How well do first-principles methods describe C2H8AuBrN4S2 (C2/c)?

Volume: expt.: 12.94 Å³/atom (diffraction) | calculated: r2SCAN+rVV10 12.35 Å³/atom